Calculated properties

perovskite RbMnF3 [Pm-3m], Cr substituting for Mn, 1 in 8 by PBEsol => cell parameter a 4.223 Å, average nearest-neighbor distance at the 6-coordinate dopant site 2.085 Å, relative variation of the volume per atom -0.119 %
Ti2N2O [Cmc21] by PBEsol => cell parameter a 10.02 Å, unit cell dimension b 5.979 Å, lattice parameter c 5.423 Å, D_calc 2.858 g/cc, nearest-neighbor distance averaged over all atoms 1.842 Å, minimum nearest-neighbour distance 1.810 Å
Al2Ni [P-3m1] by PBEsol => cell parameter a 2.781 Å, lattice parameter c 6.053 Å, D_calc 4.614 g/cc, nearest-neighbor distance averaged over all atoms 2.453 Å, minimum nearest-neighbour distance 2.453 Å
Cu2O [Pn-3m], Cl substituting for O, 1 in 8 by PBE => cell parameter a 4.430 Å, relative variation of the volume per atom 7.445 %
Ge3Sn [P-3m1] by PBEsol => cell parameter a 4.165 Å, lattice parameter c 13.68 Å, D_calc 5.438 g/cc, nearest-neighbor distance averaged over all atoms 2.503 Å, smallest separation between two non-hydrogen atoms 2.463 Å
AlSb (aluminium antimonide) by PBE => cell parameter a 6.225 Å, D_calc 4.096 g/cc, nearest-neighbor distance averaged over all atoms 2.695 Å, average bond length from Al to its 4 closest atoms 2.695 Å [lab value: a = 6.13 Å (zincblende, 293 K), density = 4.26 g/cm³ (300 K)]
TaW3C4 [Pmm2], boron incorporated on the carbon sublattice (next to 2 Ta and 4 W), substituted fraction x = 1/16 by PBEsol => cell parameter a 2.931 Å, unit cell dimension b 5.700 Å, lattice parameter c 5.083 Å, average nearest-neighbor distance at the 6-coordinate dopant site 2.233 Å, relative variation of the volume per atom 0.591 %
LaIrP [I41md] by PBEsol => cell parameter a 4.119 Å, lattice parameter c 14.19 Å, D_calc 9.988 g/cc, nearest-neighbor distance averaged over all atoms 2.608 Å, minimum nearest-neighbour distance 2.371 Å [lab value: a = 4.149, c = 14.278 Å (X-ray diffraction)]